Relaxed structures from a DFT study of Si (Fd-3m) with Se on 3.12% of the Si sites (1.5×10²¹ cm⁻³); periodic array of neutral dopants, at the undoped r2SCAN lattice

They can include metastable forms, forms that only their symmetry keeps from distorting, and reference structures, such as a clean host or a free molecule. Many lattices were held, and may come from another functional.

A doped cell (Si31Se), relaxed in r2SCAN on the undoped crystal's lattice:
{"group": "I-43m", "cell": {"a": 10.889}, "sites": [["Se", "2a", 0, 0, 0], ["Si", "6b", 0, 0, 0.5], ["Si", "8c", 0.1348, 0.1348, 0.8652], ["Si", "24g", 0.0017, 0.2514, 0.2514], ["Si", "24g", 0.1245, 0.3752, 0.6248]]}
